Calculated properties

Within HSE06@PBE, WO$_{3}$ (P$\bar{4}$2$_{1}$m) is found to have a calculated band gap of 2.7 eV. Experimentally, WO3 (P21/c) has a band gap of 2.8 eV (n-type).
Within GLLB-SC, SnSiGeO$_{6}$ (P1) is found to have a calculated band gap of 6.0 eV.
C$_{10}$H$_{8}$Br$_{2}$Cl$_{2}$As$_{2}$Pt (P$\bar{1}$) was studied in rVV10, where its hole effective mass m$_{h}$* harmonically averaged over directions equals 1.917 m₀.
Within WC, Pd3Cu3Au2 (Cmmm) (+1% biaxial strain in the (001) plane) is found to have a volume per atom of 14 Å³ per atom.
Ta5RuGe2 (P-4m2) was studied in MACE-MPA-0 (machine-learned potential), where its bulk modulus B equals 244 GPa.
Within LDA, Ni$_{5}$GaP (P4/mmm) ((100) biaxial strain, ε = -0.8%) is found to have a volume per atom of 11 Å³ per atom.
AuCu$_{2}$GeTe$_{4}$ (I$\bar{4}$2m) ((001) biaxial strain, ε = +3%) was studied in r2SCAN, where its volume per atom equals 28 Å³ per atom.
Within PBEsol, orthorhombic LaInO$_{3}$ ((001) biaxial strain, ε = +2.4%) is found to have a strain energy of 9.926 meV atom⁻¹ and an average in-plane stress (σ$_{xx}$ + σ$_{yy}$)/2 (tensile > 0) of 4.814 GPa.
C$_{3}$H$_{6}$NSb (C2/c) was studied in HSE06+D3(BJ), where its volume per atom equals 12 Å³ per atom. In experiments on it, the volume is 12.48 Å³/atom (173 K, diffraction).
Within LDA, α-AgGaO$_{2}$ (R$\bar{3}$m) (uniaxial [0001] strain of +1.6%) is found to have an average electron effective mass of 0.34 m₀.
Within PBEsol+D3(BJ), BeO (P42/mnm) is found to have a calculated band gap of 7.1 eV. Measurements on BeO (P63mc) find a band gap of 10.6 eV.
NaRuS$_{2}$ (P$\bar{3}$m1) was studied in PET-OMat-S (machine-learned potential), where its formation enthalpy equals -0.6 eV atom⁻¹.
Within r2SCAN, Na$_{2}$ScCrO$_{4}$ (P2/m) is found to have a formation enthalpy of -2.7 eV atom⁻¹.
SnGa4S7 (Pc) (+1% biaxial strain in the (001) plane) was studied in HSE06, where its calculated lowest direct bandgap equals 3.345 eV. In experiments on unstrained SnGa4S7 (monoclinic, Pc), the band gap is 3.1 eV.
Co8Ge (I4/mmm) was studied in r2SCAN, where its net magnetization equals 1.5 Bohr magnetons per atom.
VSiC$_{2}$ (P3m1) (+1% strain along the [11$\bar{2}$0] axis, no transverse cell relaxation) was studied in r2SCAN+D3(BJ)-ATM, where its calculated band gap equals 0.0 eV.
CuGa2PS2 (I-4m2) was studied in TM, where its calculated band gap equals 0.6 eV.
Within PBEsol, TiTaCo$_{4}$Pt$_{2}$ (Pmm2) (remark: without LO-TO splitting) is found to have a highest Γ-point phonon frequency of 276 cm^-1.
Within r2SCAN, TaCoNi$_{2}$ (Amm2) ((001) biaxial strain, ε = -1.5%) is found to have a longest Ni bond length in the first coordination shell of 2.678 Å and a perpendicular strain ε$_{⊥}$ along the (001) normal of 1.248 %.
TiAg$_{2}$Al$_{5}$ (I4/mmm) was studied in MACE-MPA-0 (machine-learned potential), where its formation enthalpy equals -0.2 eV atom⁻¹.
Within mTASK, Lu2SSe2 (Immm) (+2% uniaxial strain along [001], other dimensions held) is found to have a hole effective mass m$_{h}$* harmonically averaged over directions of 0.446 m₀.
Nb$_{2}$WCo$_{5}$ (Imm2) (in the Nb$_{2}$WMo$_{5}$ lattice) was studied in r2SCAN, where its average nearest-neighbor distance equals 2.712 Å and its mean Co-site bond distance (CN = 8) equals 2.749 Å.
Within LDA, C$_{2}$H$_{12}$Ga$_{2}$N$_{2}$ (P2$_{1}$/c) (at 4 GPa) is found to have an average electron effective mass of 1.42 m₀.
Hf$_{2}$Co$_{3}$Si (P6$_{3}$/mmc) was studied in rMS-RPBEl, where its DOS within ~0.4 eV of E$_{F}$ equals 0.749 states/eV per atom.
Within r2SCAN, Rb$_{2}$HgF$_{6}$ (Fm$\bar{3}$m) (in the Cs$_{2}$HgF$_{6}$ lattice) is found to have a reflectance at 589 nm of 15.95 %, an index of refraction n for 589 nm light of 1.462, an Im(ñ) at 589 nm of 0.947, an index of refraction n for 193 nm light of 1.431 and an Im(ñ) at 193 nm of 0.000.
ordered CdSe$_{0.2}$Te$_{0.8}$ (I$\bar{4}$) was studied in Stillinger-Weber (force field), where its bulk modulus B equals 45 GPa.
ferroelectric LiTaO$_{3}$ (uniaxial [1$\bar{1}$00] strain of +1%) was studied in HSE06, where its average electron effective mass equals 0.96 m₀.
Sr$_{4}$CaHg (P4/mmm) was studied in rev-vdW-DF2, where its volume per atom equals 43 Å³ per atom.
ordered H$_{3}$In$_{0.5}$Ga$_{0.5}$NF$_{3}$ (Cm) ((001) biaxial strain, ε = -1%) was studied in PET-OMat-S+D3(BJ) (machine-learned potential), where its volume per atom equals 10 Å³ per atom.
cubic perovskite NaNbO$_{3}$ (at 8 GPa) was studied in HSE06, where its calculated band gap equals 3.1 eV. Experiment gives NaNbO3 (cubic perovskite, Pm-3m) at ambient pressure a band gap of 3.29 eV.
Y$_{8}$Te$_{3}$ (R$\bar{3}$m) was studied in PET-MAD-S 1.6 (machine-learned potential), where its volume per atom equals 32 Å³ per atom.
La$_{12}$AlSn$_{3}$ (P4/mmm) was studied in MACE-MPA-0 (machine-learned potential), where its volume per atom equals 32 Å³ per atom.